Simulation summary

Ta3Nb3Ru2C4 [P-3m1], +1% uniaxial strain along [1-100] by PBE => density of states within about 0.4 eV of the Fermi level 0.548 states/eV per atom, energy relative to the unstrained cell 1.380 meV/atom, uniaxial stress, positive in tension 3.468 GPa
NiPt [R-3m], on the lattice of IrPt by LDA => density of states within about 0.2 eV of the Fermi level 1.766 states/eV per atom, mean Fermi velocity 2.917 10⁵ m/s, spin polarisation near the Fermi level -68.24 %, largest spin moment on one atom 0.770 μB; vs observed: unstrained Ni0.5Pt0.5 (alloy, Fm-3m): ordered moment 0.28 μB (for Ni, magnetic diffuse neutron scattering)
InGa4AlN6 [P3m1], -2% uniaxial strain along [0001] by PBEsol => hole mass (harmonic mean over directions) 0.651 m_e, energy relative to the unstrained cell 4.919 meV/atom, uniaxial stress, positive in tension -6.462 GPa
tetragonal Hf4Sn2SiGeO16 [#115] by PBEsol => calculated band gap 3.2 eV
orthorhombic ZrTiN2Cl2 [#25] by r2SCAN+rVV10 => volume 18 Å³ per atom
trigonal ZnCdHg2S2Te2 [#156], -1% isotropic strain within the (0001) plane by PET-OMat-S (machine-learned potential) => energy relative to the unstrained cell 1.398 meV/atom, mean in-plane stress, positive in tension -0.751 GPa
Mg5Se4Te [I-4m2] by r²SCAN => volume 28 Å³ per atom
orthorhombic PdCuSn2 [#58] by SevenNet-0 (machine-learned potential) (remark: without LO-TO splitting) => highest zone-center phonon 208 cm⁻¹
MoSTe, 2D form, -1.5% in-plane biaxial strain by PBEsol (remark: doubtful) => ionization energy 4.6 eV
orthorhombic Tb2Cr3Ru [#40] by PBE => formation energy 0.1 eV per atom
monoclinic ZrTa2N3 [#12] by PBE => density of states within about 0.4 eV of the Fermi level 0.390 states/eV per atom
Ta2B [P-3m1] by MACE-MPA-0 (machine-learned potential) => elastic constant C44 69.23 GPa, Poisson's ratio (Hill average) 0.375, longitudinal speed of sound in a polycrystal 5.156 km/s, transverse speed of sound in a polycrystal 2.306 km/s, elastic Debye temperature 317.0 K; vs observed: Ta2B (I4/mcm): Debye temperature 328 K (calorimetric, traces of γ-TaB, low-temperature specific heat)